{"compound": "Zn3CdO4", "space_group": "R-3m", "experimental value": "Zn3CdO4 (alloy, P63mc): band gap = 2.46 eV (film, near-band-edge luminescence)", "method": "HSE06", "calculated energy band gap [eV]": 1.90}
{"compound": "InNb2", "space_group": "Cmcm", "method": "PBEsol", "calculated energy band gap [eV]": 0.00}